DFT results

Compound, Space group, experiment, Functional, Remark, Top optical phonon [cm⁻¹]
trigonal CdAg3KC6N6, "P312, #149", "highest zone-centre phonon = 2167 cm⁻¹ (295 K, Raman spectroscopy)", MACE-MPA-0 (machine-learned potential), doubtful: it relaxed to a cell whose proportions differ from the given one's by over 8%; without LO-TO splitting, 2203